Computed values

Task: estimate the r²SCAN result for VRu2 (Immm, #71).
Answer: magnetization M 0.0 Bohr magnetons per atom

Task: estimate the r²SCAN result for the (110) facet of Mg5Ag4Ga2 (Pbam, #55).
Answer: work function φ 4.0 eV

Q: What does r2SCAN+rVV10 give for Li2PaCl6 (P-31c)?
A: The bulk modulus B is 25 GPa.

Task: estimate the HSE06 result for kyanite-type Al2GeO5 (P-1).
Answer: calculated E_gap 6.0 eV

Task: estimate the HSE06 result for InGa3N4 (I-42m).
Answer: calculated direct band gap 2.20 eV
When InGa3N4 (alloy, P63mc) is measured, the band gap is 2.55 eV (film, 105 nm, 295 K, optical transmission).

Task: estimate the r²SCAN result for ScV17B36 (P6/mmm).
Answer: cell volume per atom 8 Å^3/atom

Q: What does r2SCAN+rVV10 give for the (211) facet of PtRuP8F24 (Amm2, #38) (remark: perhaps lowered by a distortion)?
A: The surface energy is 0.1 J/m2.

Q: What does r2SCAN+rVV10 give for BaCu2O4 (Cmmm, #65)?
A: The volumetric mass density is 5.09 g/cm^3, the energy relative to competing phases is -59 meV per atom and the E_coh per atom is 4.60 eV per atom.